DFT results

Cd3Mn2ZnO6 [Cm]
functional: GGA-PBE
average volume per atom: 15.0 Å^3/atom

CrCo2Al [Fm-3m]
functional: PET-OMat-S (machine-learned potential)
average volume per atom: 11.6 Å^3/atom

Hf3SnZr4S16 [C2/m]
functional: PBE+D3(BJ)
average volume per atom: 21.9 Å^3/atom

intermetallic Ca₃Hg₂ [P4/mbm]
functional: GGA-PBEsol
average volume per atom: 29.2 Å^3/atom

corundum-type In₂O₃
functional: GGA-PBEsol
average volume per atom: 12.7 Å^3/atom
experimental value: volume 12.61 Å³/atom (diffraction)

tungsten molybdenum germanide W₂MoGe₆ [C222]
functional: LDA
average volume per atom: 14.6 Å^3/atom

AlGa₃P₂As₂ [Cm]
functional: GGA-PBEsol
average volume per atom: 21.4 Å^3/atom

Cd3SeTe2 [Imm2]
functional: GGA-PBEsol
average volume per atom: 32.2 Å^3/atom